crystal, space group, functional, result, experiment
ZnMo₂O₄, P2, r2SCAN+U, computed least direct gap 2.51 eV, -
GaTeI, Pnnm, HSE06, computed least direct gap 2.37 eV, -
HgHfO₃, P2₁/m, HSE06, computed least direct gap 3.87 eV; density 9.09 g/cm³; energy above competing phases 124 meV/atom, -
K₄Cu₂Te₂S, C2/c, r2SCANh, computed least direct gap 3.11 eV; density 3.01 g/cm³; energy above competing phases 48 meV/atom, -
AgInTeSe, I2₁2₁2₁, HSE06, computed least direct gap 0.95 eV; computed band gap with spin-orbit coupling 0.77 eV, -
Ac3SiN4F, I4/mcm, r²SCAN, computed least direct gap 1.99 eV, -
MoS2, P63/mmc, HSE06+D3, computed least direct gap 2.27 eV; density 5.33 g/cm³; energy above competing phases -258 meV/atom, "density = 4.9982 g/cm³ (molybdenite, 299 K, X-ray diffraction)"
HgBe₄Te₅, I4̄, HSE06, computed least direct gap 2.97 eV; computed band gap with spin-orbit coupling 2.24 eV, -
BaLu₂O₄, Cmcm, HSE06, computed least direct gap 4.47 eV; density 8.67 g/cm³; energy above competing phases 45 meV/atom, -
BaMo₂O₅F₄, P2₁, HSE06+D3, computed least direct gap 4.11 eV; computed band gap with spin-orbit coupling 3.76 eV; density 4.56 g/cm³; energy above competing phases 38 meV/atom, -
Ba₃In₂As₄, C2/c, r2SCAN+rVV10, computed least direct gap 1.15 eV, -
FrCsS, P4/nmm, HSE06, computed least direct gap 2.58 eV; computed band gap with spin-orbit coupling 2.51 eV, -
tin tungstate, P2₁3, HSE06, computed least direct gap 4.74 eV; computed band gap with spin-orbit coupling 4.55 eV, "band gap = 2.7 eV (β (cubic), direct, approximate), band gap = 2.6 eV (β, cubic)"
TlGdSe₂, R3̄m, HSE06, computed least direct gap 1.88 eV; computed band gap with spin-orbit coupling 1.81 eV, -
Ga3AlO6, P21/m, HSE06, computed least direct gap 4.62 eV; computed band gap with spin-orbit coupling 4.59 eV; density 5.41 g/cm³; energy above competing phases 3 meV/atom, "Al0.5Ga1.5O3 (alloy, monoclinic beta, C2/m): band gap = 5.15 eV (film, XPS energy loss onset)"
double perovskite Ca₂GdTaO₆, -, HSE06, computed least direct gap 5.48 eV, -
Na₂MnTeO₆, P3̄1c, HSE06, computed least direct gap 4.41 eV; computed band gap with spin-orbit coupling 4.39 eV, -
KV2O5, P21/m, PBEsol, computed least direct gap 0.76 eV, -
GeAs₂Se, Pmc2₁, HSE06, computed least direct gap 0.36 eV, -
Li₂Ga₂TiGeO₈, P222₁, HSE06, computed least direct gap 4.76 eV; computed band gap with spin-orbit coupling 4.76 eV, -
Rb₂Li₂Cu₂SeS₂, I4̄m2, HSE06, computed least direct gap 2.01 eV; computed band gap with spin-orbit coupling 1.96 eV, -
LiAgSc₂Se₂S₂, R3̄m, HSE06, computed least direct gap 3.00 eV; computed band gap with spin-orbit coupling 2.10 eV; density 4.44 g/cm³; energy above competing phases 45 meV/atom, -
tin disulfide, P3̄c1, HSE06, computed least direct gap 2.42 eV, "SnS2 (CdI2 type (C6), P-3m1): smallest direct gap = 2.88 eV (direct transition, optical absorption)"
ilmenite sodium bismuthate, R3̄, r2SCANh, computed least direct gap 2.69 eV; density 6.57 g/cm³, density = 6.5 g/cm³ (given as relative density)